DFT results

compound, symmetry, system, method, remark, result, experimental value
TiFe, Pm-3m, -, rVV10, -, length of lattice vector a 2.964 Å, a = 2.975 Å (CsCl type)
KEuGeS4, P21, -, r2SCAN, -, enthalpy of formation -1.31 eV/atom, -
Cs2AgBiBr6, Fm-3m, -, PBE0, the highest polar mode's, ν_TO(Γ) 129 cm^-1, -
BaTm2CuO5, Pnma, -, HSEsol, 4f moments left out, Cu spin moment 0.70 Bohr magnetons, -
columbite CoNb2O6, -, -, r2SCANh, -, length of lattice vector a 14.107 Å; cell parameter along the b axis 5.719 Å; c lattice constant 5.027 Å, "a = 14.134, b = 5.702, c = 5.038 Å (orthorhombic columbite, 2.5 K, Pbcn setting, diffraction, on the paper's own axes)"
orthorhombic PdS2, -, -, AM05, -, average volume per atom 20.8 Å3/atom, volume = 18.99 Å³/atom (diffraction)
Ni3B, Pnma, -, LDA, -, enthalpy of formation -0.32 eV/atom, "formation enthalpy = -88.9 kJ/mol, or -0.23 eV/atom (orthorhombic, 298 K)"
V, Im-3m, -, revPBE, -, stiffness matrix element C33 257 GPa; stiffness matrix element C44 25.0 GPa; stiffness matrix element C66 25.0 GPa, "C44 = 42.6 GPa (single crystal, 300 K)"
Be4B, P4/nmm, -, r2SCAN0, -, incompressibility 142 GPa, "bulk modulus = 132 GPa (ceramic, contains BeO and BeB2 impurities and some porosity)"
HgIn2Se4, I-4, structure from r2SCAN with the rVV10 vdW correction, evGW0, -, computed electronic band gap 1.73 eV, band gap = 1.58 eV (experimental column of Table 2)
L21 Ni2HfSn, -, -, r2SCAN0, -, length of lattice vector a 6.197 Å, "a = 6.237 Å (AlCu2Mn type, powder)"
EuTiO3, Pm-3m, -, PBE, -, Eu spin moment 6.63 Bohr magnetons, -
Pb5S2I6, C2/m, on the r2SCAN+rVV10 structure, mBJ, -, computed electronic band gap 2.38 eV, band gap = 1.73 eV (diffuse reflectance)
LaIr2, Fd-3m, -, revTPSS, -, average volume per atom 18.6 Å3/atom, volume = 18.92 Å³/atom (diffraction)
cubic Laves phase GdIr2, -, -, PBE+D3, -, length of lattice vector a 7.531 Å, a = 7.55 Å (diffraction)
Be2C, Fm-3m, -, LDA, -, incompressibility 217 GPa, -